* Na2WO4 (Fd-3m), on the r2SCAN structure: AFQMC cohesive energy 5.43 eV per atom
* AgZr$_{2}$ (I4/mmm): revPBE+D3 lattice constant a 3.163 Å, lattice constant c 12.131 Å [observed: a = 3.246, c = 12.004 Å (X-ray powder diffraction)]
* Cr$_{3}$Si (Pm$\bar{3}$n): LAK (remark: in its own antiferromagnetic order) net moment 0.00 μB per atom
* cubic ZrCaO$_{3}$ (Pm$\bar{3}$m): PBEsol energy of formation -3.19 eV per atom [observed: ZrCaO3 (perovskite, Pnma): formation enthalpy = -1766.9 kJ/mol (298.15 K)]
* Re$_{2}$Cd$_{2}$O$_{7}$ (Fd$\bar{3}$m): BEEF-vdW calculated band gap 0.00 eV [observed: band gap = 0 eV (pyrochlore, a metal, no gap)]
* TlCl (Pm$\bar{3}$m): PBE (remark: too near zero to be told from an imaginary frequency) TO phonon at Γ 17.9 cm⁻¹ [observed: zone-centre TO phonon = 63 cm⁻¹ (infrared reflectivity oscillator fit)]
* rock-salt HfC (Fm-3m): r2SCAN bulk modulus 246 GPa [observed: bulk modulus = 241 GPa (298 K)]
* LuCo3B2 (P6/mmm): LAK (remark: in its own antiferromagnetic order) net moment 0.00 μB per atom